formula & symmetry & method & cell volume per atom [Å³ per atom] & expt. \\
\hline
Cs$_2$ClI & R$\bar{3}$m & LDA & 44.6 & - \\
Cu3Al2 & C2/m & PBE & 13.1 & - \\
ilmenite-type magnesium metasilicate & - & PBE & 9.1 & volume = 8.75 Å³/atom (diffraction) \\
TaPbSe$_2$ & P$\bar{6}$m2 & SevenNet-0 (machine-learned potential) & 24.9 & volume = 23.96 Å³/atom (diffraction) \\
Fe$_3$Ni$_2$ & C2/m & PET-OMat-S (machine-learned potential) & 11.4 & - \\
Cd$_6$Zn$_3$HgSe$_2$Te$_8$ & C2 & PBEsol & 30.7 & - \\
VMnB & Fmmm & SevenNet-l3i5 (machine-learned potential) & 9.7 & - \\
GeSiS$_2$O$_2$ & C2 & r2SCAN & 19.2 & - \\
MnSb$_4$ & C2/m & PET-OMat-S (machine-learned potential) & 26.9 & - \\
calcium titanate & Imma & PBE+U & 11.7 & CaTiO3 (Pnma): volume = 11.18 Å³/atom (diffraction) \\
Al$_4$P$_3$Sb & Pmm2 & PBE & 22.9 & - \\
Bi$_4$Sb$_2$Te$_9$ & C2/m & r2SCAN+D3(BJ) & 34.5 & - \\
vacancy-ordered double perovskite Cs2PtBr6 & Fm-3m & PET-OMat-S (machine-learned potential) & 37.5 & - \\
In$_2$Ga$_4$AsN$_5$ & Cm & PBE+D3 & 14.8 & - \\
SnGeSi$_2$O$_8$ & P1 & r2SCAN & 16.7 & - \\
Ba$_2$SrTi$_3$O$_9$ & Cmmm & r2SCAN & 12.5 & - \\
HfCuGe & I4/mmm & PET-OMat-S (machine-learned potential) & 16.2 & - \\
SnGeW$_2$O$_{10}$ & Pm & SevenNet-0 (machine-learned potential) & 18.2 & - \\
Pt2Bi3Sb & R-3 & r2SCAN & 25.1 & - \\
GeBi$_2$Te$_4$ & R$\bar{3}$m & rVV10 & 33.9 & volume = 29.61 Å³/atom (diffraction) \\
trinickel disulfide & R32 & PBE & 13.5 & volume = 13.60 Å³/atom (diffraction) \\
GeBiSbTe4 & R3m & LDA & 30.4 & - \\
Ga7AsP3Sb3 & R3 & PBE & 24.8 & - \\
Cd$_3$Hg$_3$S$_3$TeSe$_2$ & P31m & PET-OMAD-S+D3(BJ) (machine-learned potential) & 26.7 & - \\
CSi$_3$ & Cm & LDA & 14.6 & - \\
GaAl2N3 & Cmc21 & PBEsol & 10.8 & - \\
InGaAl2Sb4 & Pm & LDA & 29.5 & - \\
Al$_2$B$_4$N$_3$P$_3$ & Cm & PBEsol & 12.9 & - \\
V$_3$Si$_4$As$_2$ & C222 & PET-MAD-S 1.6 (machine-learned potential) & 13.2 & - \\
ruthenium & - & PBE & 13.8 & volume = 13.55 Å³/atom (diffraction) \\
rock-salt indium nitride & Fm$\bar{3}$m & PBEsol & 12.6 & InN (P63mc): volume = 15.39 Å³/atom (diffraction) \\
Cu2Ag2In3Sn & Pmm2 & PET-OMat-S (machine-learned potential) & 20.3 & - \\